Bi$_{6}$Pb$_{5}$Ti$_{9}$Cs$_{2}$ [R$\bar{3}$m] was studied in r²SCAN+rVV10, where its area-averaged γ of the equilibrium crystal shape (ECS) equals 0.37 J/m^2, its dominant facet family's share of the equilibrium crystal shape (ECS) area equals 73 %, its equilibrium crystal shape (ECS) flatness equals 4.97, its elongation of the equilibrium crystal shape equals 1, its sphericity Ψ of the equilibrium particle shape equals 0.61 and its formation energy at a particle size of 5 nm equals -0.174 eV atom⁻¹.

B3 magnesium telluride was studied in HSEsol, where its theoretical band gap equals 3.25 eV. As measured, it has a band gap of 3.6 eV.

γ′-vanadium pentoxide was studied in r²SCAN+rVV10, where its density equals 3.29 g/cc, its formation energy ΔE$_{cp}$ relative to the most competing phases equals 28 meV/atom and its atomisation energy per atom equals 5.92 eV atom⁻¹. Experimentally, V2O5 (Pmmn) has a density of 3.35 g/cm³ (298 K) and a cohesive energy of 5.6292 eV per atom (0 K).

CuAu-ordered copper aluminum disulfide was studied in r²SCAN+rVV10, where its net magnetization equals 0.00 Bohr magnetons per atom.